Computed values

Formula	Space group	System	Method	Remark	Result	experiment
(110) ordered Sr₅.₇₅Ca₀.₂₅SnO₈ surface	Cmmm, no. 65	-	r2SCAN meta-GGA	-	surface energy 0.61 J/m2	-
Th₃Ni₄Ge₄	Immm, no. 71	-	r2SCAN meta-GGA	-	formation energy from the elements -0.79 eV/atom	-
ZnFeRhO₄	Imma, no. 74	-	r2SCAN+U	-	modulus of elasticity in shear 62 GPa; modulus of elasticity in tension 167 GPa	-
(103) LaNiGeH surface	P4/nmm, no. 129	spin-unpolarized	r2SCAN meta-GGA	-	electron work function 3.38 eV	-
LaCoGeN	P4/nmm	(001) surface	r2SCAN meta-GGA	on the LaN side of (001), next to La and N	dissociation barrier of adsorbed H₂ (r2SCAN) 0.07 eV; E_ads(dissociated H₂, adjacent fragments, r2SCAN) -0.61 eV; r2SCAN transition-state energy for H₂ dissociation -0.04 eV	-
(0001) La₂Zn₁₇ surface	R-3m, no. 166	-	r2SCAN meta-GGA	on the LaZn3 side of (0001), next to La and Zn	Ea(N₂(g) dissociative adsorption, r2SCAN) 0.83 eV; dissociation barrier of adsorbed N₂ (r2SCAN) 1.15 eV; r2SCAN transition-state energy for N₂ dissociation 0.829 eV; E_ads(dissociated N₂, adjacent fragments, r2SCAN) -0.60 eV	-
(110) LiAlTe₂ surface	I-42d, no. 122	-	r2SCAN+rVV10	-	IP 5.95 eV	-
BiCdS₂Cl	Pnma, no. 62	-	r2SCAN+rVV10, without spin-orbit coupling, over all directions	-	CBM effective mass 0.43 m0	-
Al₂GeTe	I-42d, no. 122	-	HSEsol	-	calculated E_gap 1.53 eV	-
YGe64	P-43m	interstitial O	r2SCAN meta-GGA	with the framework broken	binding energy for single-O insertion 2.54 eV	-
sulvanite-type Cu₃TaSe₄	P-43m, no. 215	-	HSE06 hybrid DFT	-	calculated E_gap 2.44 eV	band gap 2.43 eV (powder, optical absorption)
N₂O₄	P2₁/c, no. 14	-	r2SCAN+rVV10	-	average volume per atom 12.2 Å³ per atom	volume 13.54 Å³/atom (228 K, diffraction)
(11-21) BaIr₃Ga₂ surface	P6/mmm, no. 191	-	r2SCAN meta-GGA	-	surface energy 1.29 J/m2	-
Mg₄Ga₈TiSn₃N₁₆	I-4m2, no. 119	-	r2SCANh	-	calculated E_gap 2.73 eV	-
EuPd₃B	Pm-3m, no. 221	-	r2SCAN meta-GGA	-	formation energy from the elements -0.52 eV/atom	-
Nb₂BeSi	P2₁/m, no. 11	-	r2SCAN meta-GGA	-	B0 190 GPa	-
MnNiSi₂	P2₁, no. 4	-	r2SCAN meta-GGA	-	net magnetization 0.00 μ_B/atom	-
GaAl3As4	P-43m	-	r2SCAN meta-GGA	-	modulus of elasticity in shear 45 GPa; modulus of elasticity in tension 113 GPa	-
CaNi4O6	Cmcm	-	r2SCAN meta-GGA	-	average volume per atom 9.7 Å³ per atom	-
(0001) ZnMn₂O₆ surface	P-31m, no. 162	-	r2SCAN+U+rVV10	-	surface energy 0.89 J/m2	-
Zr₃WN₆	R3, no. 146	-	r2SCAN meta-GGA	-	formation energy from the elements -1.39 eV/atom	-
(10-11) Pd₃Ag₅ surface	R-3m, no. 166	-	RPBE	-	ΔE_ads of undissociated O₂ at the RPBE level -0.28 eV	-
HfZr4N5	R-3m	-	r2SCAN meta-GGA	-	average volume per atom 12.0 Å³ per atom	-
Cs₈Hg₇NiH₈F₄₈	Cm, no. 8	-	r2SCAN meta-GGA	-	formation energy from the elements -1.75 eV/atom	-